Simulation summary

compound & space group & case & theory & remark & result & lab value \\
\hline
Cd$_5$S$_3$Se$_2$ & Cm & neutral Se vacancy (V$_{Se}$) (site 2 of 2), supercell size: 30 atoms, reference: pure elements & PBEsol+D3(BJ) & doubtful: it includes the strain energy of another functional's geometry & formation energy 3.2 eV & - \\
wurtzite MgTe & - & Sb-for-Te substitution (Sb$_{Te}$), on 1 of 18 sublattice sites & DFT (PBE) & doubtful: it includes the strain energy of another functional's geometry & substitution energy E$_{sub}$ 2.4 eV & - \\
MgZnSnGeO₆ & R3 & Cd substituting for Zn (CdZn), 1 of 4 replaced & DFT (PBEsol) & - & unit-cell parameter a 5.178 angstrom; lattice parameter c 14.03 angstrom; average of the 3 shortest interatomic distances from the doping site 2.141 angstrom; per-atom volume change ΔV/V$_0$ 2.069 % & - \\
tantalum niobium germanide Ta$_2$NbGe$_6$ & C222 & - & PET-OMAD-S (machine-learned potential) & - & volume 16 Å³ per atom & - \\
Sn3S2Se4 & R3 & sheet, 2 layers & PBE+D3(BJ) & doubtful & electron affinity (EA) 5.4 eV & - \\
wurtzite GaP & P63mc & (11-20) surface, 7.7 Å film & PBEsol+D3(BJ) & - & calculated band-gap energy 1.7 eV & GaP (P63mc): band gap = 2.19 eV (nanostructure, film, 10 K, photoluminescence excitation) \\
Cs2SnI6 & Fm-3m & (111) surface, 20.9 Å film & PBE0@PBE & - & electron affinity (EA) 5.0 eV & - \\
anti-CdI2-type Ta$_2$C & - & (11$\bar{2}$0) surface, 7.7 Å slab & DFT (PBE) & - & average DOS within approximately ±0.2 eV of the Fermi level 0.618 states/eV per atom & - \\
ZnAl$_2$O$_4$ spinel & - & - & HSE06@PBE & - & calculated band-gap energy 6.0 eV & - \\
CoNiAl$_2$ intermetallic & P4/mmm & (110) surface, 10.2 Å slab & r2SCAN meta-GGA & doubtful: it includes the strain energy of another functional's geometry & surface formation energy 2.1 J m-2 & - \\
Al$_6$SbAs$_5$ & P31m & - & DFT (PBEsol) & - & incompressibility 69 GPa & - \\
MnFeCo intermetallic & I4mm & - & MEAM (force field) & - & frequency of the lowest Γ-point optical mode (negative values denote imaginary frequencies) 224.0 cm-1 & - \\